[DFT-PBE] FeCoNi (I4mm), gallium on the iron site (Ga_Fe), 1 in every 9 substituted: unit-cell parameter a = 2.496 Å, lattice parameter c = 10.82 Å, average distance from the impurity site to the 12 nearest atoms = 2.552 Å, relative change in mean atomic volume = 0.267 %
[DFT-PBE] In2CTe(11-20) surface (R3m), 4.0-Å-thick slab: E_vac − E_VBM = 5.01 eV
[DFT-r2SCAN] indium oxide (In2O3) (C2/c), (001) facet, 7.9-Å-thick slab: E_vac − E_CBM = 4.73 eV [lab value: In2O3 (Ia-3): electron affinity = 4.5 eV]
[DFT-HSE06] rock-salt tin selenide(001) surface, 6.0-Å-thick slab: E_vac − E_CBM = 3.11 eV [lab value: SnSe (orthorhombic (GeS-type, Pnma)): electron affinity = 4.03 eV ((100) face, photoemission plus optical absorption)]
[RPBE] NaPd3O4 (Pm-3n), cadmium on the sodium site (Cd_Na), 1 in every 4 substituted (remark: doubtful): electronic density of states near the Fermi level (within about 0.4 eV) = 0.395 states/eV per atom
[DFT-PBE] barium stannate (BaSnO3) (Cmmm), neutral oxygen vacancy defect (v_O) (site 2 of 2), (110)-oriented, in-plane biaxial strain of -1.2%, supercell size 30 atoms: calculated maximum bandgap in the neighbourhood of the Fermi energy = 0.598 eV, calculated occupied-unoccupied gap = 0.598 eV [lab value: BaSnO3 (phase not stated): band gap = 2.99 eV (single crystal, 297 K, indirect, undoped, extrapolated absorption edge, optical absorption)]
[MACE-MPA-0 (machine-learned potential)] magnesium cobalt sulfide (MgCo2S4) (Fd-3m), iodine on the sulfur site (I_S), 1 in every 16 substituted: ΔE_sub = 1.15 eV
[PET-OMat-S (machine-learned potential)] PtSi4 (P4/nbm) (remark: without LO-TO splitting): top zone-centre optical mode = 350 1/cm
[DFT-PBE] Cr2TaNbO8 (Imm2) (remark: doubtful): electron effective mass m* = 1.02 m_e
[HSE06@PBE] CdP2SnS6 (R-3), sheet, 2 ML: E_vac − E_CBM = 3.68 eV
[PET-OMat-S+D3(BJ) (machine-learned potential)] Si2AsP (Cm) (remark: without LO-TO splitting): top zone-centre optical mode = 531 1/cm
[PBE+D3(BJ)] InAlO3(10-10) surface (P6_3/mmc), 11.3-Å-thick slab: E_vac − E_VBM = 5.57 eV